We ran OFR2 on MnPd2Co (space group I4/mmm) and found that its net magnetic moment is 1.56 μB per atom.
We ran OFR2 on Ti3PtAu2 (space group P4/mmm, No. 123) and found that its net magnetic moment is 0.41 μB per atom.
We ran r2SCAN meta-GGA on MgNbCo2 (space group Fm-3m, No. 225) and found that its net magnetic moment is 0.26 μB per atom.
When FeGaIn (space group Pmmm, No. 47) (fixed FeGaAl cell) is calculated with rMS-RPBEl, the net magnetic moment is 0.30 μB per atom.
When IrCo2Ni2Al5 (space group R3m, No. 160) is calculated with DFT (PBEsol), the net magnetic moment is 0.12 μB per atom.
When Sr4CrFeO6 (space group C2/m, No. 12) is calculated with HSE06 hybrid DFT, the net magnetic moment is 0.00 μB per atom.
When Mn4NiAl5 (space group P4/mmm, No. 123) (under biaxial strain of +1% in the (100) plane) is calculated with DFT (PBEsol), the net magnetic moment is 0.89 μB per atom. In the lab, unstrained Ni0.2Mn0.8Al (alloy, Pm-3m) shows a saturation moment per atom of 0.62 μB (4 K, vibrating sample magnetometry).
When Fe6InGe (space group P4/mmm, No. 123) is calculated with r2SCAN meta-GGA, the net magnetic moment is 1.92 μB per atom.
When Fe13Sn3 (space group Pm-3m) is calculated with DFT (PBEsol), the net magnetic moment is 1.78 μB per atom.
We ran DFT (PBEsol) on CrNi3 (space group Pmmm, No. 47) and found that its net magnetic moment is 0.06 μB per atom.
When Pd2Ni2Al (space group I4/mmm, No. 139) is calculated with SCAN+rVV10, the net magnetic moment is 0.27 μB per atom.
When Mn3STe2 (space group Imm2) is calculated with DFT (PBEsol) (remark: not the ground state), the net magnetic moment is 2.39 μB per atom.
We ran DFT (PBEsol) on CuCr2IO6 (space group R3, No. 146) and found that its net magnetic moment is 0.60 μB per atom.
When MnTcF6 (space group Fm-3m) (spins ferromagnetic) is calculated with DFT (PBEsol), the net magnetic moment is 0.25 μB per atom.
When RbRh3O6 (space group C2/m, No. 12) (fixed RbCo3O6 cell) is calculated with HSE06 hybrid DFT, the net magnetic moment is 0.20 μB per atom.
We ran r2SCAN meta-GGA on MnAu5 (space group Pmmn, No. 59) (under biaxial strain of +2.4% in the (100) plane, other dimensions fixed) and found that its net magnetic moment is 0.75 μB per atom.